formula & symmetry & case & functional & result & expt. \\
\hline
Fe2Pt2PdNi & Cm & (010) surface, 5.7 Å film & HSE12 & work function 4.58 eV & - \\
tetragonal Ge2 Ir1 La1 Si1 (100) surface & I4mm & 4.4 Å slab & r²SCAN & work function 4.21 eV & - \\
Mo2CoB2 & Immm & - & PBEsol & formation energy -0.56 eV/atom & - \\
orthorhombic B2 Ti1 W1 & Amm2 & - & MS-B86bl & density of states within about 0.2 eV of the Fermi level 0.196 states/eV per atom; mean Fermi velocity 4.893 10⁵ m/s & - \\
hexagonal Al1 B2 N3 & P6$_{3}$mc & indium-for-aluminum substitution (In$_{\mathrm{Al}}$), In doping level: 25% & HSE06 & theoretical gap between filled and empty levels 0.849 eV & - \\
orthorhombic Rh2 Si1 (100) surface & Pnma & 10.7 Å slab & HSE06 & work function 4.40 eV & - \\
AgNi2AsO6 & R3 & - & PBEsol+DMFT & largest lasting moment of a d shell in the paramagnet 1.882 μB; largest instantaneous moment of a d shell 1.923 μB & - \\
Ba2AuSb & P4/mmm & neutral Au vacancy, 32-atom cell & vdW-DF2 & density of states within about 0.4 eV of the Fermi level 0.401 states/eV per atom & - \\
rhombohedral Ti4 V9 & R$\bar{3}$m & neutral titanium-site vacancy (v$_{\mathrm{Ti}}$) (16-fold site), calculated in a cell of 52 atoms & HSE06 & density of states within about 0.4 eV of the Fermi level 1.022 states/eV per atom & - \\
trirutile-type magnesium tantalate & - & - & HSE06 & theoretical widest gap near the Fermi level 4.456 eV; theoretical gap between filled and empty levels 4.456 eV & band gap 4.28 eV (absorption edge in optical transmission) \\
cubic Co1 Mo1 Ti1 V1 & F$\bar{4}$3m & - & PBEsol & formation energy -0.22 eV/atom & - \\
tetragonal Sc1 Si1 Sm1 (100) surface & I4/mmm & 8.5 Å slab & PBEsol & mean distance to the nearest neighbour 2.825 Å; distance between the film's outermost nuclei 7.065 Å; shortest distance between two atoms 2.664 Å & - \\